We ran PET-OMat-S (machine-learned potential) on Ca3Ni2O5 (space group Cmmm) and found that its volume is 12.2 Å³/atom.

When C$_{2}$H$_{10}$N$_{2}$O$_{5}$ (space group P2$_{1}$2$_{1}$2) (+0.8% biaxial strain in the (100) plane) is calculated with rVV10, the volume is 8.2 Å³/atom. Experiment gives unstrained C2H10N2O5 (P21212) a volume of 8.12 Å³/atom (diffraction).

We ran DFT (PBEsol) on SrIn (space group P63/mmc) and found that its volume is 39.3 Å³/atom.

We ran LDA+U on BaCa$_{2}$CuSi$_{2}$O$_{8}$ (space group P-3m1) and found that its volume is 11.9 Å³/atom.

We ran HSE06 hybrid DFT on MnAu$_{3}$Mg (space group P2$_{1}$/m) and found that its volume is 17.4 Å³/atom.

We ran DFT (PBEsol) on Hf$_{4}$CoP (space group P4/mcc) (-2.25% uniaxial strain along [001]) and found that its volume is 17.1 Å³/atom.

We ran r2SCAN meta-GGA on YSc$_{3}$In$_{2}$N$_{6}$ (space group Amm2) (-1.2% biaxial strain in the (001) plane) and found that its volume is 12.3 Å³/atom.

We ran r2SCAN meta-GGA on CaCuOS (space group P4/nmm) and found that its volume is 18.3 Å³/atom.